Simulation summary

## Bi4Ta6Nb12O13 in P4mm
r2SCAN meta-GGA results
atomic volume: 15.8 A^3/atom

## Gd2RhIrB4 in P21/m
r2SCAN+rVV10 results
atomic volume: 12.6 A^3/atom

## ordered Cd0.5Zn0.5S in P-4m2
r2SCAN meta-GGA results
G: 24 GPa
E: 65 GPa

## MgCo2O4 in P2/m
r2SCAN meta-GGA results
bulk elastic modulus: 177 GPa

## Ti3Mo4C7 in R-3m, (01-12) face
r2SCAN meta-GGA results
electron work function: 3.87 eV

## GdB3O6 in Ibam
r2SCAN meta-GGA results
atomic volume: 10.1 A^3/atom
lab value: GdB3O6 (C2/c): volume = 9.81 Å³/atom (diffraction)

## NF3 in Pnma
HSE06+D3 results
E_form: -0.51 eV/atom

## K2Ge2TaNbO10 in Pna21
r2SCAN, static, by perturbation theory results
powder d_eff in the static limit: 1.93 pm/V
max. static d_eff (all polarizations parallel): 3.71 pm/V